Calculated properties

Within HSEsol, SnHfSe₄ (P-3m1) is found to have a theoretical Eg^dir of 1.572 eV. Within hybrid DFT (HSE06), H2SiMoO6 (R-3) is found to have a theoretical Eg^dir of 2.760 eV. ZrHfSn₂O₆ (P4/mmm) was studied in PBE0@PBE, where its theoretical Eg^dir equals 3.425 eV. Within PBE0@PBE, ordered In₀.₅Ga₀.₅P (P3m1) is found to have a theoretical Eg^dir of 2.076 eV. When In0.5Ga0.5P (alloy, F-43m) is measured, the band gap is 1.9 eV (295 K). Within DFT (PBEsol), CdPbS₂ (P3m1) is found to have a theoretical Eg^dir of 1.772 eV. CdMgZn2Se4 (P-42m) (+0.8% biaxial strain in the (110) plane) was studied in DFT (PBE), where its theoretical Eg^dir equals 1.149 eV. Within PBE0, SnMgPb₄Te₆ (P-3m1) is found to have a theoretical Eg^dir of 1.571 eV. alpha-quartz SiO₂ ((0001) plane strained biaxially by -1%) was studied in hybrid DFT (HSE06), where its theoretical Eg^dir equals 8.017 eV. As measured, unstrained SiO2 (P42/mnm) has an optical gap of 8.75 eV (single crystal, 290 K, optical absorption threshold). Within DFT (LDA), ordered In₀.₅Al₁.₅O₃ (Cm) (same cell size and shape as GaAl₃O₆) is found to have a theoretical Eg^dir of 2.796 eV. vaterite CaCO₃ (Ama2 model) (under 2.5 GPa pressure) was studied in DFT (r2SCAN), where its theoretical Eg^dir equals 5.616 eV. m-ZrO₂ (+2.4% [100] uniaxial strain) was studied in HSE06@PBE, where its theoretical Eg^dir equals 5.573 eV. Experiment gives unstrained ZrO2 (monoclinic, P21/c) a smallest direct gap of 5.3 eV (electron energy loss spectroscopy). CdMg3S3Te (P3m1) (+2% biaxial strain in the (0001) plane) was studied in GLLB-SC, where its theoretical Eg^dir equals 2.324 eV. Within GW (G0W0@PBE), HfRbCsF₆ (P3m1) is found to have a theoretical Eg^dir of 10.72 eV. ordered Mg₀.₄Hg₀.₆Te (Imm2) was studied in PBEsol0, where its theoretical Eg^dir equals 1.610 eV. FeSi-type RuSi (P213) was studied in revPBE, where its theoretical Eg^dir equals 0.335 eV. In experiments on it, the band gap is 0.31 eV (activated resistivity). Within DFT (PBEsol), ZnMg₅S₆ (C2/m) is found to have a theoretical Eg^dir of 2.152 eV.